Simulation summary

DFT-PBEsol predicts that B₃As₂Sb (space group P3m1, No. 156) has a cell volume per atom of 15.0 Å3/atom. r2SCAN+SOC gives Ga₂S₂Se (space group Cc, No. 9) a cell volume per atom of 23.3 Å3/atom. HISS predicts that MnZnGe (space group P4/nmm, No. 129) (remark: not the ground state) has a cell volume per atom of 17.2 Å3/atom. SCAN+rVV10 predicts that K2AsF5 (space group I4mm) has a cell volume per atom of 16.1 Å3/atom. PET-OMat-S (machine-learned potential) gives LaYCu2 (space group P4/mmm) a cell volume per atom of 22.6 Å3/atom. DFT-HSE06 gives ordered Rb₀.₇₅K₀.₂₅BrF (space group Amm2, No. 38) a cell volume per atom of 27.0 Å3/atom. DFT-r2SCAN predicts that ordered Ta₀.₂₅Nb₀.₇₅Pd₂ (space group C2/m, No. 12) has a cell volume per atom of 15.6 Å3/atom. DFT-r2SCAN predicts that ReIr₅ (space group Cmmm, No. 65) has a cell volume per atom of 14.3 Å3/atom. PBEsol+D4 gives BaLaNO (space group R3m, No. 160) a cell volume per atom of 19.1 Å3/atom. r2SCAN+rVV10 gives SnPbS₄ (space group P2₁/c, No. 14) a cell volume per atom of 26.3 Å3/atom. DFT-PBEsol gives Zr5Ga (space group Cmmm) a cell volume per atom of 20.7 Å3/atom. DFT (LDA) gives TiSi2-type TiGe₂ ((001) in-plane biaxial strain of +1%) a cell volume per atom of 15.4 Å3/atom. Experimentally, unstrained TiGe2 (Fddd) has a volume of 15.97 Å³/atom (diffraction).